DFT results

With PBEsol, we obtain for MoGeSi (space group P21/m) (+1% uniaxial strain along [100]) a calculated band gap of 0.00 eV.

Calculations on Y₆TeO₁₂ (space group R3̄) with HSE06@PBE yield a calculated smallest direct gap of 4.400 eV.

With r²SCAN, we obtain for Ga₅InSb₆ (space group P3m1) a density of 5.525 g/cm³, a mean distance to the nearest neighbour of 2.665 Å, a lattice constant a of 4.389 Å, a lattice constant c of 21.51 Å and a mean distance from the Sb site to its 4 nearest neighbours of 2.689 Å.

Calculations on Ni₄GeSi₃ (space group R3) ((101̄0) plane strained biaxially by +3%) with PBE yield a density of states within about 0.2 eV of the Fermi level of 0.400 states/eV per atom, an energy relative to the unstrained cell of 14.03 meV/atom and a mean in-plane stress, positive in tension of 6.048 GPa.

With GFN1-xTB (tight binding), we obtain for Al₂PAs (space group P4̄m2) (sheared by +4.5% between the [001] and [110] axes) an energy relative to the unstrained cell of 5.790 meV/atom and a shear stress of 1.927 GPa.

With PBE, we obtain for cubic Rb₂PtI₆ a calculated band gap of 0.47 eV. Experiment gives Rb2PtI6 (Fm-3m) a band gap of 1.33 eV (powder).

With PBEsol, we obtain for WPtPd (space group Imm2) ((001) plane strained biaxially by -2.4%) a longest distance from W to its first shell of neighbours of 2.825 Å and a strain normal to the (001) plane of 1.908 %.

Calculations on HfNb2MoN4 (space group P2/m) (+3% biaxial strain in the (001) plane) with r2SCAN+rVV10 yield a density of states within about 0.2 eV of the Fermi level of 0.314 states/eV per atom.

With PBEsol, we obtain for BaSrZrSnO₆ (space group P4/nmm) (remark: doubtful) a mean electron effective mass of 0.43 m_e.

Calculations on CsMgCl₃ (space group R3̄m) with LDA yield a volume of 25.7 Å³/atom.

Calculations on 1T-TiSe₂ ((0001) plane strained biaxially by -1.2%) with r2SCAN+rVV10 yield a lowest optical phonon at the zone centre (negative if imaginary) of 144.8 cm⁻¹.

Calculations on CaMnSSe (space group Cm) (uniaxial strain ε = +1.6% along [100]) with PET-OMat-S (machine-learned potential) yield an energy relative to the unstrained cell of 1.167 meV/atom and a uniaxial stress, positive in tension of 1.008 GPa.

With PBE+D3(BJ), we obtain for TiWMo₂Se₆Te₂ (space group Cm) ((100) plane strained biaxially by -1%) a lattice constant a of 26.64 Å, a lattice constant b of 3.303 Å, a lattice constant c of 5.792 Å, a density of 7.692 g/cm³, a mean distance to the nearest neighbour of 2.554 Å and a shortest distance from W to its first shell of neighbours of 2.524 Å.

With PBEsol, we obtain for CsCuCl₃ (space group C222₁) ((001) plane strained biaxially by +1%) a volume of 26.1 Å³/atom. When unstrained CsCuCl3 (P6122) is measured, the volume is 26.94 Å³/atom (diffraction).

Calculations on Ni₂CuSb (space group Fm3̄m) with AM05 yield a volume of 12.8 Å³/atom.

Calculations on CaAg₂CrF₇ (space group Ima2) with r²SCAN yield a largest spin moment on one atom of 2.870 μB.

Calculations on CdAlTlTe₄ (space group I4̄) with r²SCAN yield a formation energy of -0.43 eV/atom.

With r²SCAN, we obtain for Bi₈Se₃P (space group P3m1) a density of states within about 0.4 eV of the Fermi level of 0.511 states/eV per atom.

With HSE06@PBE, we obtain for CsCl (space group Pm3̄m) ((110) plane strained biaxially by -4.5%) a calculated smallest direct gap of 6.281 eV. In experiments on unstrained CsCl (Pm-3m), the band gap is 8.3 eV.

Calculations on Ba₂ZrTiO₆ (space group P4/mmm) ((110) plane strained biaxially by -1.6%) with rigid-ion Morse (force field) yield an energy relative to the unstrained cell of 6.960 meV/atom and a mean in-plane stress, positive in tension of -5.245 GPa.

With PBE+D3(BJ), we obtain for InSbTe₃ (space group R3m) (remark: doubtful) a density of states within about 0.2 eV of the Fermi level of 0.170 states/eV per atom and a Drude plasma energy (in the basal plane) of 1.477 eV.

Calculations on CaTaNb₂O₆ (space group Amm2) ((100) plane strained biaxially by -4.5%) with PBEsol yield a lattice constant a of 2.994 Å, a lattice constant b of 11.16 Å, a lattice constant c of 6.993 Å, a density of 7.144 g/cm³, a mean distance to the nearest neighbour of 1.995 Å and a shortest distance from Nb to its first shell of neighbours of 1.891 Å.

With PBE, we obtain for NiAuSi₄ (space group P4/mmm) a density of states within about 0.2 eV of the Fermi level of 0.393 states/eV per atom.

Calculations on LuOI (space group P4/nmm) ((001) plane strained biaxially by -1%) with PBE+D3(BJ) yield a strain normal to the (001) plane of 0.697 %.

Calculations on BaTeSe (space group Fmmm) with vdW-DF yield a volume of 38.7 Å³/atom.

With SevenNet-l3i5+D3(BJ) (machine-learned potential), we obtain for TiSi₂O₆ (space group C222) a formation energy of -2.84 eV/atom.

Calculations on Sc2YN3 (space group P-3m1) with SevenNet-l3i5 (machine-learned potential) yield a formation energy of -1.83 eV/atom.

With PBE, we obtain for Ba2ScTaO6 (space group P4/mmm) (remark: doubtful) a hole mass (harmonic mean over directions) of 1.669 m_e.

With PBE+D3(BJ), we obtain for HgSnS3 (space group R-3) (remark: doubtful) a hole mass (harmonic mean over directions) of 0.432 m_e.

With PBE, we obtain for Sc4AlGaN6 (space group C2/m) a density of 4.669 g/cm³, a mean distance to the nearest neighbour of 2.176 Å, a lattice constant a of 16.06 Å, a lattice constant b of 3.130 Å, a lattice constant c of 5.421 Å and a β of the conventional cell of 109.7 °.

Calculations on wurtzite CdSe (space group P6₃mc) ((0001) plane strained biaxially by -2.4%) with r²SCAN yield a hole mass (harmonic mean over directions) of 0.266 m_e, an energy relative to the unstrained cell of 9.354 meV/atom and a mean in-plane stress, positive in tension of -2.059 GPa. Experiment gives unstrained CdSe (P63mc) a hole mass of 0.6 m_e.

With HSE06, we obtain for YBiAl₂O₆ (space group R32) a calculated smallest direct gap of 3.734 eV.